Computed values

| compound | space group | case | theory | remark | result | measured |
|---|---|---|---|---|---|---|
| hexagonal Hf₄C₂AsS | No. 187 | - | LDA | doubtful: it includes the strain energy of another functional's geometry | formation energy -1.3 eV/atom | - |
| C15 RbBi₂ | - | - | r2SCAN | - | bulk modulus 33 GPa | - |
| orthorhombic SO₂ | No. 41 | at a pressure of 3 GPa | rev-vdW-DF2 | - | volume 15 Å³/atom | SO2 (Aea2) at ambient pressure: volume = 18.45 Å³/atom (143 K, diffraction) |
| tetragonal K₂LiAg₃V₂O₈ | No. 81 | (001) plane strained biaxially by -2% | r2SCAN | - | energy relative to the unstrained cell 1.715 meV/atom; mean in-plane stress, positive in tension -0.930 GPa | - |
| SrLaCuS3 | Cmcm | +1.6% uniaxial strain along [010] | HSE06 | - | calculated band gap 2.3 eV | unstrained SrLaCuS3 (alloy, Pnma): band gap = 1.86 eV (diffuse reflectance) |
| orthorhombic Mg₂BiSbN₄ | No. 31 | - | HSE06 | - | calculated smallest direct gap 2.304 eV | - |
| Cs2SnF2Br2Cl2 | Fmmm | - | HSE06 | - | density 3.678 g/cm³; mean distance to the nearest neighbour 2.604 Å; mean distance from the Sn site to its 2 nearest neighbours 1.983 Å | - |
| triclinic C₄H₁₀N₄O₂ | No. 2 | at a pressure of 2 GPa | HSE06+BSE | doubtful: the cell may not be fully relaxed | binding energy of the lowest direct exciton 1.660 eV; energy of the lowest bright exciton 5.313 eV | - |
| orthorhombic Fe₃PtNi₂ | No. 65 | - | PBEsol | - | longest distance from Fe to its first shell of neighbours 2.587 Å | - |
| RuPdCo | P3m1 | - | PBEsol | - | density of states within about 0.2 eV of the Fermi level 1.120 states/eV per atom; spin polarisation near the Fermi level -35.63 %; largest spin moment on one atom 1.926 μB | - |
| trigonal Ti₄SnSe₆Te₄ | No. 156 | - | r²SCAN+rVV10 | - | density 5.649 g/cm³; mean distance to the nearest neighbour 2.645 Å; lattice constant a 3.707 Å; lattice constant c 31.96 Å; mean distance from the Ti site to its 6 nearest neighbours 2.651 Å | - |
| cubic In₄Sn₄Bi₃Sb | No. 215 | - | HSE06 | doubtful | density of states within about 0.4 eV of the Fermi level 0.227 states/eV per atom | - |
| HfGeO4 | Cmmm | - | HSE06 | - | volume 11 Å³/atom | HfGeO4 (I41/a): volume = 10.34 Å³/atom (diffraction) |
| rhombohedral Y₂TeS | No. 160 | - | r2SCAN | - | calculated band gap 0.0 eV | - |
| monoclinic Fe₁₀Si | No. 12 | (010)-layered antiferromagnetic order | mBEEF | doubtful: it includes the strain energy of another functional's geometry | energy relative to the ferromagnetic start 270.2 meV per Fe atom | - |
| PdAgCuO4 | Imma | - | r2SCAN | - | lattice constant a 5.607 Å; lattice constant b 6.176 Å; lattice constant c 9.571 Å; density 6.851 g/cm³; mean distance to the nearest neighbour 1.992 Å | - |
| Ba2IrNiZn6 | R-3m | -2% uniaxial strain along [1-100] | r2SCAN | - | volume 21 Å³/atom | - |
| In3NAsSb | Cm | Cm order with 67% unlike pairs | LDA | doubtful: it includes the strain energy of another functional's geometry | energy relative to the Cm order with 33% unlike pairs -68.53 meV/atom | - |
| tetragonal NiPt₂Ge₂ | No. 127 | at a pressure of 5 GPa | r2SCAN | doubtful | lattice constant a 6.497 Å; lattice constant c 3.440 Å | - |
| tetragonal ZrNb₂Al₄ | No. 139 | - | SevenNet-0 (machine-learned potential) | - | formation energy -0.4 eV/atom | - |
| trigonal InAsSSe₂ | No. 156 | - | HSE12s | - | calculated band gap 0.9 eV | - |
| orthorhombic Hf₄Ru₃Co | No. 47 | (001) plane strained biaxially by +1% | MS0 | - | density of states within about 0.2 eV of the Fermi level 0.384 states/eV per atom; spin polarisation near the Fermi level 44.05 %; largest spin moment on one atom 1.490 μB | - |
| cubic Pb₂CoNbO₆ | No. 225 | - | PBEsol | doubtful: the cells may be in different spin or electronic states, so their differences needn't come from the stated change | volume 12 Å³/atom | - |
| SnSi3S8 | C2 | on the lattice of SnSi3Se8 | HSE06 | - | calculated smallest direct gap 3.468 eV | - |
| tetragonal Ra₂Sr₂SiGe | No. 115 | - | PET-MAD-S 1.6 (machine-learned potential) | without LO-TO splitting | highest zone-center phonon frequency 198 cm-1 | - |
| tetragonal AgPt₄Zn₃ | No. 139 | - | LDA | doubtful: it includes the strain energy of another functional's geometry | formation energy -0.4 eV/atom | - |
| monoclinic Sb₂STe₂ | No. 10 | - | r²SCAN+D4 | doubtful: the gap is so narrow that the bands may be inverted | mean electron effective mass 0.19 m_e | - |
| monoclinic TaV₃Co₄Ge₄ | No. 6 | - | N12 | - | formation energy -0.5 eV/atom | - |
| orthorhombic V₄HgO₁₀ | No. 38 | in the V₄ZnO₁₀ lattice | PBEsol | - | net magnetic moment 0.1 μB/atom | - |
| In5PSb4 | R3m | - | PET-OMat-S (machine-learned potential) | without LO-TO splitting | highest zone-center phonon frequency 280 cm-1 | - |
| triclinic Mg₂As₂O₇ | No. 2 | in the Mg₂V₂O₇ lattice | r2SCAN | - | mean electron effective mass 0.44 m_e | - |
| monoclinic ZnN₄H₈Cl₂ | No. 12 | - | LAK | doubtful: it includes the strain energy of another functional's geometry | formation energy -0.5 eV/atom | - |